Calculated properties

Q: What does r²SCAN give for monoclinic Sm2O3 (samaria) [#12]?
A: The formation energy is -3.72 eV/atom.
Experimentally, Sm2O3 (C2/m) has a formation enthalpy of -433.9 kcal/mol (monoclinic, 298.15 K).

Q: What does r²SCAN give for monoclinic Cu5Au5Al2 [#12]?
A: The formation energy is -0.18 eV/atom.

Task: estimate the r²SCAN result for tetragonal Y5Si4 [#92].
Answer: formation energy -0.84 eV/atom

Task: estimate the r²SCAN result for Tm2Ni12As7 [P-6].
Answer: formation energy -0.55 eV/atom

Q: What does r2SCAN+rVV10 give for tetragonal LaBiSe [#129]?
A: The formation energy is -1.68 eV/atom.

Task: estimate the r2SCAN+rVV10 result for rhombohedral Sb8S3 [#166].
Answer: formation energy -0.09 eV/atom

Q: What does r²SCAN give for Y2RhGe [P21/m]?
A: The formation energy is -0.92 eV/atom.

Task: estimate the r²SCAN result for cubic Fe3CuN [#221].
Answer: formation energy 0.00 eV/atom

Task: estimate the r2SCAN+rVV10 result for Sr3WO6 [P21/c].
Answer: formation energy -3.04 eV/atom

Task: estimate the r2SCAN+U result for cubic NdCu3Fe4O12 [#204].
Answer: formation energy -1.57 eV/atom

Q: What does r²SCAN give for orthorhombic CuCdIn [#69]?
A: The formation energy is 0.00 eV/atom.

Q: What does r2SCANh give for monoclinic TlCu15Mo8O32 [#5]?
A: The formation energy is -1.38 eV/atom.

Q: What does r2SCAN+rVV10 give for CrSn15Te16 [Im-3m]?
A: The formation energy is -0.27 eV/atom.

Q: What does r2SCAN+rVV10 give for Li6V2O7 [C2/c]?
A: The formation energy is -2.44 eV/atom.

Q: What does r²SCAN give for monoclinic LaMnAl11 [#12]?
A: The formation energy is -0.21 eV/atom.

Task: estimate the r2SCAN+rVV10 result for CsCl-type ScRu.
Answer: formation energy -0.55 eV/atom
As measured, it has a formation enthalpy of -89 kJ/mol (give or take 0.023, by direct synthesis calorimetry).

Task: estimate the HSE06 result for Li3NdP2 [P-3m1].
Answer: formation energy -1.12 eV/atom

Task: estimate the r²SCAN result for orthorhombic Pt2TiSi [#63].
Answer: formation energy -0.94 eV/atom

Task: estimate the HSE06+D3 result for rhombohedral Sb2Te2S [#166].
Answer: formation energy -0.18 eV/atom

Q: What does r²SCAN give for TaPt3 [Pmmn]?
A: The formation energy is -0.76 eV/atom.

Task: estimate the r²SCAN result for rhombohedral Zr12Al12C4S [#160] (no spin).
Answer: formation energy -0.70 eV/atom

Q: What does r2SCAN+rVV10 give for trigonal CdAs2 (cadmium diarsenide) [#164]?
A: The formation energy is 0.08 eV/atom.
Experimentally, CdAs2 (I4122) has a formation enthalpy of -23.4 kJ/mol (by electromotive force measurements).

Task: estimate the r²SCAN result for Pd7Au5 [P4/mmm] (no spin).
Answer: formation energy -0.08 eV/atom

Task: estimate the r²SCAN result for triclinic Zr15SnO32 [#1].
Answer: formation energy -3.61 eV/atom